Q: What does DFT (LDA) give for Ba2MoWO8 (I-4, No. 82)?
A: The conduction-band effective mass is 1.78 m₀.

Q: What does hybrid DFT (HSE06) give for wurtzite zinc sulfide?
A: The computed minimum direct band gap is 3.538 eV.
In the lab, it shows a band gap of 3.91 eV (2H, 2 K, gap at Gamma).

Task: estimate the DFT (r2SCAN) result for AlB2-type scandium diboride (+4.5% shear deformation between [11-20] and [0001]).
Answer: room-temperature resistivity 9 micro-ohm cm
Experimentally, unstrained ScB2 (P6/mmm) has a resistivity of 55 μΩ cm.

Task: estimate the PET-MAD-S 1.6 (machine-learned potential) result for CdPbSe2 (P-4m2, No. 115) (remark: doubtful: the cell is unstable against strain in DFT).
Answer: single-crystal elastic constant C11 46.71 GPa, single-crystal elastic constant C12 30.15 GPa, single-crystal elastic constant C13 38.00 GPa, single-crystal elastic constant C33 48.89 GPa and single-crystal elastic constant C44 -35.54 GPa

Q: What does HSE06@PBE give for AgPN2 (I-42d, No. 122)?
A: The computed band gap is 3.5 eV.

Q: What does MACE-MPA-0 (machine-learned potential) give for HfZrCSi (P4/mmm, No. 123)?
A: The lowest zone-centre optic mode frequency (negative when imaginary) is -63.59 cm-1.

Task: estimate the DFT (PBE) result for TiSiC2 (R3m, No. 160) ((0001) plane strained biaxially by -0.75%).
Answer: atomic volume 12 Å^3/atom

Q: What does PET-MAD-S 1.6 (machine-learned potential) give for ordered WGe0.5Si0.5 (P-6m2, No. 187) (remark: without LO-TO splitting)?
A: The highest-frequency Γ mode without LO–TO splitting is 452 cm-1.

Q: What does DFT (PBEsol) give for face-centered cubic titanium?
A: The bulk elastic modulus is 115 GPa.
When Ti (α (hcp), P63/mmc) is measured, the bulk modulus is 107.3 GPa (298 K, derived from measured elastic constants).

Q: What does DFT (PBEsol) give for tetragonal rutile tin dioxide ((001) plane strained biaxially by -0.5%)?
A: The single-crystal elastic constant C13 is 149.8 GPa, the single-crystal elastic constant C33 is 407.0 GPa, the single-crystal elastic constant C44 is 91.68 GPa, the total energy per atom referenced to zero strain is 0.651 meV/atom, the mean in-plane stress σ∥ (positive = tensile) is -1.498 GPa and the Poisson's ratio (Voigt–Reuss–Hill average) is 0.306.
When unstrained SnO2 (P42/mnm) is measured, the C13 is 156 GPa (single crystal, ultrasonic pulse superposition), the C33 is 449 GPa (single crystal, ultrasonic pulse superposition) and the Poisson's ratio is 0.29 (298 K). When unstrained SnO2 (cassiterite (rutile structure), P42/mnm) is measured, the C44 is 103.1 GPa (298 K).

Task: estimate the SevenNet-0 (machine-learned potential) result for cubic boron nitride ((111) plane strained biaxially by -0.5%).
Answer: total energy per atom referenced to zero strain 0.824 meV/atom and mean in-plane stress σ∥ (positive = tensile) -4.494 GPa

Task: estimate the DFT (PBEsol) result for AlB2-type tantalum diboride (P6/mmm, No. 191).
Answer: unit-cell parameter a 3.087 Å, cell parameter along the c axis 3.281 Å, density 12.42 g cm⁻³, nearest-neighbor distance averaged over all atoms 1.996 Å, shortest bond length from Ta to its first coordination sphere 2.423 Å and distance from tantalum to the furthest atom in its first coordination sphere 2.423 Å
Measurements on TaB2 (P6/mmm) find a = 3.098 Å (hexagonal) and a density of 12.6 g/cm³ (AlB2 type, X-ray).

Task: estimate the DFT (r2SCAN) result for AlNbC2 (P-6m2, No. 187).
Answer: formation enthalpy 0.0 eV/atom

Q: What does DFT (PBEsol) give for HfGe3O8 (Immm, No. 71)?
A: The VRH shear modulus G is 113.1 GPa, the aggregate Young's modulus Y (VRH) is 290.2 GPa, the highest zone-center phonon frequency of the computed cell is 853.3 cm-1, the energy of mixing ΔE_mix (reference states: GeO2 and HfO2, both in space group P42/mnm) is 69.17 meV/atom, the Poisson's ratio (Voigt–Reuss–Hill average) is 0.283 and the longitudinal wave velocity of the polycrystalline aggregate is 7.256 km/s.

Q: What does SevenNet-0 (machine-learned potential) give for chalcopyrite Ga0.5Al0.5As?
A: The atomic volume is 24 Å^3/atom.

Task: estimate the DFT (PBEsol) result for ordered Ga0.5Al0.5N (R3m, No. 160) (uniaxial strain ∥ [1-100]: +0.5%).
Answer: unit-cell parameter a 3.151 Å, cell parameter along the c axis 15.37 Å, density 4.718 g cm⁻³, nearest-neighbor distance averaged over all atoms 1.907 Å, shortest bond length from N to its first coordination sphere 1.889 Å and distance from nitrogen to the furthest atom in its first coordination sphere 1.959 Å

Q: What does PET-OMat-S (machine-learned potential) give for hcp tin (P63/mmc, No. 194)?
A: The atomic volume is 28 Å^3/atom.
When Sn (I41/amd) is measured, the volume is 27.05 Å³/atom (diffraction).

Q: What does DFT (PBE) give for antifluorite lithium telluride (Fm-3m, No. 225) (remark: without LO-TO splitting)?
A: The highest-frequency Γ mode without LO–TO splitting is 295 cm-1.

Task: estimate the r2SCAN+rVV10 result for 2H-silicon carbide ((10-10) plane strained biaxially by -1%).
Answer: computed band gap 2.6 eV
Measurements on unstrained SiC (2H, P63mc) find a band gap of 3.2 eV.

Q: What does GW (G0W0@PBE) give for zincblende aluminum phosphide (F-43m, No. 216) (+2% uniaxial deformation along [111], cell otherwise fixed)?
A: The computed minimum direct band gap is 3.861 eV.
Experiment gives unstrained AlP (zincblende, F-43m) a smallest direct gap of 3.63 eV (4 K, optical).

Task: estimate the DFT (PBEsol) result for ordered RbI0.75Cl0.25 (Pm-3m, No. 221).
Answer: formation enthalpy -1.7 eV/atom

Q: What does DFT (PBEsol) give for NaGe2 (P-3m1, No. 164)?
A: The density is 4.001 g cm⁻³, the nearest-neighbor distance averaged over all atoms is 2.684 Å, the unit-cell parameter a is 4.005 Å, the cell parameter along the c axis is 5.027 Å and the average Na-site bond length (6 nearest neighbors) is 3.108 Å.

Q: What does DFT (PBEsol) give for dibarium nitride (R-3m, No. 166) (P = 2 GPa)?
A: The ρ0λ within the basal plane is 19.22 10⁻¹⁶ Ω m² and the c-axis resistivity–mean free path product is 49.02 10⁻¹⁶ Ω m².

Task: estimate the DFT (PBE) result for hcp magnesium ((0001) plane strained biaxially by -3%).
Answer: atomic volume 22 Å^3/atom
In the lab, unstrained Mg (P63/mmc) shows a volume of 23.24 Å³/atom (diffraction).

Task: estimate the B3LYP result for Al4As3P (P-43m) (remark: doubtful: it includes the strain energy of another functional's geometry).
Answer: energy of mixing ΔE_mix (reference states: AlP and AlAs, both in space group F-43m) 6.970 meV/atom

Q: What does PBE+D3(BJ) give for magnesium metagermanate (R-3c, No. 167) (remark: doubtful)?
A: The harmonic average of the effective mass of holes over crystal directions is 0.866 m₀.

Task: estimate the DFT (PBEsol) result for LiBGeS4 (I-4).
Answer: formation enthalpy -0.6 eV/atom

Q: What does EAM (force field) give for D022 titanium trialuminide (uniaxial strain ∥ [110]: +2%) (remark: doubtful: it relaxed to a cell whose proportions differ from the given one's by over 8%)?
A: The total energy per atom referenced to zero strain is 2.714 meV/atom and the uniaxial stress (tension positive) is 2.462 GPa.

Q: What does DFT (PBE) give for rocksalt niobium carbide (Fm-3m, No. 225) (P = 7.5 GPa)?
A: The electronic density of states near the Fermi level (within about 0.2 eV) is 0.369 states/eV per atom, the mean carrier speed at the Fermi energy is 7.984 10⁵ m/s, the free-carrier plasma energy averaged over all directions is 7.450 eV and the ρ0λ averaged over transport directions is 7.156 10⁻¹⁶ Ω m².

Task: estimate the DFT (r2SCAN) result for scheelite-type barium molybdate (P = 12 GPa) (remark: doubtful).
Answer: harmonic average of the effective mass of holes over crystal directions 2.564 m₀

Task: estimate the DFT (PBE) result for AlB2-type yttrium diboride (P6/mmm, No. 191) (P = 8 GPa).
Answer: atomic volume 12 Å^3/atom
In the lab, YB2 (P6/mmm) at ambient pressure shows a volume of 11.98 Å³/atom (diffraction).

Task: estimate the DFT (PBEsol) result for CuAl (P63/mmc, No. 194) (at the lattice parameters of AgAl).
Answer: computed band gap 0.0 eV
Experiment gives unstrained CuAl (body-centered orthorhombic) a band gap of 0 eV (metallic, no gap).